Simulation summary

vdW-DF-cx gives MgS3Se2Zn4 (R3m) (-0.8% biaxial strain in the (0001) plane) a volume of 21.8 Å³ per atom.
Stillinger-Weber (force field) predicts that Cd4SSe5Zn2 (P3m1) (-1.5% biaxial strain in the (0001) plane, other dimensions held) has an E(ε) − E(0) of 5.499 meV/atom and a half-trace of the in-plane stress tensor (compression negative) of -2.368 GPa.
GW (G₀W₀@PBE) gives galena (lead sulfide) (Fm-3m) (+1% biaxial strain in the (001) plane) a calculated E_gap of 0.87 eV. Experimentally, unstrained PbS (Fm-3m) has a band gap of 0.4 eV (bulk).
DFT (r2SCAN) predicts that ordered Ga0.5Al0.5P (P3m1) (+0.5% uniaxial strain along [0001]) has an average electron effective mass of 0.29 m_0.
GFN1-xTB (tight binding) predicts that CN2Ti3 (P-3m1) (remark: without LO-TO splitting) has a highest optical phonon frequency at Γ of 497 cm⁻¹.
DFT-PBEsol predicts that ZnSiN2 (R3m) has a directionally averaged hole effective mass (harmonic mean) of 0.565 m_0, a modulus of rigidity (Hill average) of 92.83 GPa, a Hill-averaged Young's modulus of 238.7 GPa, a C11 of 335.8 GPa and a C12 of 122.3 GPa.
rSCAN predicts that PtSSe (P3m1) has a calculated E_gap of 0.00 eV.
B3LYP gives AuNaTe (P6_3/mmc) (-1% uniaxial strain along [0001]) a calculated E_gap of 0.59 eV.
r2SCAN+D3(BJ) gives NbPtSe4 (P2/m) a volume of 22.4 Å³ per atom.
hybrid DFT (HSE06) gives ordered AlP0.5As0.5 (Pmn2_1) (+0.8% biaxial strain in the (001) plane) a calculated minimum direct band gap of 2.354 eV.
rev-vdW-DF2 gives HgBr (I4/mmm) (-1.6% uniaxial strain along [100]) a directionally averaged hole effective mass (harmonic mean) of 0.647 m_0, an E(ε) − E(0) of 0.101 meV/atom and an applied uniaxial stress (σ > 0 for tension) of -0.056 GPa.
DFT-PBEsol gives AlSb (aluminum antimonide) (R-3m) (at 8 GPa) a minimum optical phonon frequency ω_min at the Γ point (imaginary modes negative) of 85.44 cm⁻¹.
HSE06@PBE predicts that CdZn3S4 (P3m1) (on the lattice of MgZn3S4) has a calculated E_gap of 2.79 eV. Experiment gives Cd0.25Zn0.75S (alloy, P63mc) a band gap of 3.2 eV (film, optical absorption).
DFT-PBE gives GeNdSi (Imma) (-3% biaxial strain in the (001) plane) a net spin moment of 1.15 μB per atom.
rev-vdW-DF2 predicts that O8Sn7Zn (Cm) (+2% uniaxial strain along [100], other dimensions held) has a directionally averaged hole effective mass (harmonic mean) of 2.379 m_0, an E(ε) − E(0) of 0.526 meV/atom and an applied uniaxial stress (σ > 0 for tension) of 0.782 GPa.
GFN1-xTB (tight binding) predicts that ordered Sn0.25Si0.25Ge0.5 (I-42d) (+2% uniaxial strain along [001], other dimensions held) has a minimum optical phonon frequency ω_min at the Γ point (imaginary modes negative) of 47.57 cm⁻¹.
PET-OMat-S+D3(BJ) (machine-learned potential) gives zincblende zinc telluride (remark: without LO-TO splitting) a highest optical phonon frequency at Γ of 179 cm⁻¹. In experiments on it, the highest zone-centre phonon is 177 cm⁻¹ (zinc blende, single crystal, 300 K, off-resonance Raman).
DFT (LDA) gives Au2O4SnSr (P-3m1) a calculated E_gap of 0.00 eV.
PBEsol+D3(BJ) gives CdMg4S4Te (R3m) a minimum optical phonon frequency ω_min at the Γ point (imaginary modes negative) of 15.06 cm⁻¹.
PW91 gives VTaO4 (Cmmm) (at 10 GPa) a volume of 10.7 Å³ per atom.
DFT (r2SCAN) gives Bi5Sb3S12 (Pm) (on the lattice of Bi5Sb3Se12) a ⟨dNN⟩ of 2.574 Å and an average distance from the S site to the atoms in its nearest-neighbour shell of 2.825 Å.
DFT (LDA) gives IrMo3O8 (R-3) (-2.4% biaxial strain in the (0001) plane, other dimensions held) an electronic density of states near the Fermi level (within about 0.4 eV) of 0.611 states/eV per atom, a spin polarization near the Fermi level of 15.28 % and a largest atomic spin magnetic moment of 0.853 Bohr magnetons.
DFT-PBE predicts that AgAl (R-3m) has a volume of 17.0 Å³ per atom.
DFT-PBEsol gives Ba2BiO6Sb (P4/mmm) (+3.6% shear strain between [001] and [110]) an electronic density of states near the Fermi level (within about 0.2 eV) of 0.149 states/eV per atom, an E(ε) − E(0) of 3.246 meV/atom and a tangential stress of 1.821 GPa.